MACE-MPA-0 (machine-learned potential) gives Ta2ScYO8 (P2) (+0.75% uniaxial strain along [100]) an average volume per atom of 12.6 Å³ per atom. LDA gives Tl2Hf3Mg3 (Amm2) an average volume per atom of 20.6 Å³ per atom. In the lab, unstrained NbO2 (I41/a) shows a volume of 11.72 Å³/atom (diffraction). WC gives NbO2 (C2/m) (+1.2% biaxial strain in the (100) plane) an average volume per atom of 13.4 Å³ per atom. PET-OMat-S (machine-learned potential) gives Al3Ga4ScN8 (Pm) an average volume per atom of 11.7 Å³ per atom. MACE-MPA-0 (machine-learned potential) predicts that NbPb2ScO6 (Pmm2) (-0.8% uniaxial strain along [010]) has an average volume per atom of 14.5 Å³ per atom. MACE-MPA-0 (machine-learned potential) predicts that ordered Si0.5Sn0.5 (P63mc) has an average volume per atom of 27.4 Å³ per atom. PBEsol gives AlScLu2O6 (R-3) (R-3 order with 64% unlike pairs) an average volume per atom of 11.6 Å³ per atom. Measurements on InSb (F-43m) find a volume of 33.85 Å³/atom (diffraction). r2SCAN gives wurtzite InSb (P63mc) an average volume per atom of 35.2 Å³ per atom. PBE+U gives ZnCr3Li4O8 (R-3m) an average volume per atom of 9.2 Å³ per atom. As measured, MoN (P63mc) has a volume of 10.01 Å³/atom (diffraction). r2SCAN+D3(BJ) gives WC-type MoN an average volume per atom of 10.0 Å³ per atom. Experiment gives unstrained NiTa2 (I4/mcm) a volume of 15.55 Å³/atom (diffraction). EAM (force field) gives NiTa2 (Fm-3m) (-0.8% uniaxial strain along [001]) an average volume per atom of 16.7 Å³ per atom. LDA predicts that TiP (Fm-3m) has an average volume per atom of 14.7 Å³ per atom.